First-principles data

* ScInGa2S6 [P-3m1, no. 164]: DFT-PBEsol (remark: without LO-TO splitting) highest zone-center phonon frequency 355 cm⁻¹
* rutile TiO2 [P42/mnm, no. 136]: DFT-PBEsol (remark: without LO-TO splitting) highest zone-center phonon frequency 794 cm⁻¹ [experiment: highest zone-centre phonon = 826 cm⁻¹ (rutile, B2g, highest Raman-active mode)]
* CoRuSn4 [P4/mmm]: MACE-MPA-0 (machine-learned potential) (remark: without LO-TO splitting) highest zone-center phonon frequency 169 cm⁻¹
* V2SeP [P-6m2, no. 187]: PET-OMat-S (machine-learned potential) (remark: without LO-TO splitting) highest zone-center phonon frequency 364 cm⁻¹
* Ba2InNbO6 [P4/mmm], +3% biaxial strain in the (001) plane: SevenNet-l3i5 (machine-learned potential) (remark: without LO-TO splitting) highest zone-center phonon frequency 752 cm⁻¹
* BeO [P42/mnm, no. 136], (001) in-plane biaxial strain of +2%: DFT-PBEsol (remark: without LO-TO splitting) highest zone-center phonon frequency 955 cm⁻¹ [experiment: unstrained BeO (bromellite, P63mc): highest zone-centre phonon = 1097 cm⁻¹ (Raman)]
* TaRu3 [Pm-3m, no. 221], under uniaxial strain of +1% in the [110] direction: DFT-PBEsol (remark: without LO-TO splitting) highest zone-center phonon frequency 208 cm⁻¹
* PdCo2Ni [Pmm2, no. 25]: PET-OMat-S (machine-learned potential) (remark: without LO-TO splitting) highest zone-center phonon frequency 273 cm⁻¹
* CuPt-ordered In2SbAs: DFT-PBEsol (remark: without LO-TO splitting) highest zone-center phonon frequency 208 cm⁻¹
* HInO2 [Pnnm, no. 58], with the lattice vectors of HGaO2: DFT-r2SCAN (remark: without LO-TO splitting) highest zone-center phonon frequency 1589 cm⁻¹
* Zr2CN [P4/mmm, no. 123], under uniaxial strain of -3% in the [001] direction: DFT-PBE (remark: without LO-TO splitting) highest zone-center phonon frequency 583 cm⁻¹
* In3PSb2 [P3m1, no. 156]: PET-OMat-S (machine-learned potential) (remark: without LO-TO splitting) highest zone-center phonon frequency 278 cm⁻¹
* CsCu2Br3 [Cmcm, no. 63], (001) in-plane biaxial strain of -1.2%: DFT-PBE (remark: without LO-TO splitting) highest zone-center phonon frequency 200 cm⁻¹
* AlN [P63/mmc]: revTPSS (remark: without LO-TO splitting) highest zone-center phonon frequency 783 cm⁻¹ [experiment: AlN (F-43m): highest zone-centre phonon = 646 cm⁻¹ (film, infrared spectroscopic ellipsometry)]
* monteponite (CdO), under uniaxial strain of +1.6% in the [110] direction, other dimensions fixed: DFT-PBEsol (remark: without LO-TO splitting) highest zone-center phonon frequency 251 cm⁻¹ [experiment: unstrained CdO (rocksalt, Fm-3m): highest zone-centre phonon = 262 cm⁻¹ (infrared measurements)]
* rock-salt NbN: DFT-PBE (remark: without LO-TO splitting) highest zone-center phonon frequency 375 cm⁻¹